Computed values

With DFT (PBE), we obtain for PdNi3 [Cmmm] (-1.2% biaxial strain in the (100) plane) a magnetization M of 0.6 μB/atom. As measured, unstrained Ni0.75Pd0.25 (alloy, Fm-3m) has a saturation moment per atom of 0.59 μB.

With DFT (PBE), we obtain for CoNi2TeO6 [R3] (+3% biaxial strain in the (0001) plane) a magnetization M of 0.3 μB/atom.

With DFT (PBEsol), we obtain for GdNi5 [P6/mmm] (-3% uniaxial strain along [11-20]) a magnetization M of 1.4 μB/atom. Experimentally, unstrained GdNi5 (CaCu5 type, P6/mmm) has a saturation moment per atom of 1.02 μB (1.4 K).

Calculations on double perovskite MoCoBa2O6 with LAK yield a magnetization M of 0.3 μB/atom.

With DFT (PBE), we obtain for Cr2HfTiN4 [P2/m] (+3.6% shear strain between [100] and [010]) a magnetization M of 0.5 μB/atom.

With DFT (PBE), we obtain for Ni2V2Nb2C [#119] a magnetization M of 0.0 μB/atom.

Calculations on AgTi [#221] with DFT (PBE) yield a magnetization M of 0.5 μB/atom.

Calculations on HfWV2O8 [P2] with DFT (r2SCAN) yield a magnetization M of 0.3 μB/atom.

With PBE+D3(BJ), we obtain for Re2Se3Te [#156] a magnetization M of 0.1 μB/atom.

Calculations on TlMnCsF6 [#74] with PBE+U yield a magnetization M of 0.0 μB/atom.

Calculations on Ni5Pd3 [#6] (under biaxial strain of +2.4% in the (001) plane) with DFT (PBEsol) yield a magnetization M of 0.6 μB/atom.

With DFT (PBEsol), we obtain for CrLaKO3 [#44] (using the KYCrO3 cell parameters) a magnetization M of 0.5 μB/atom.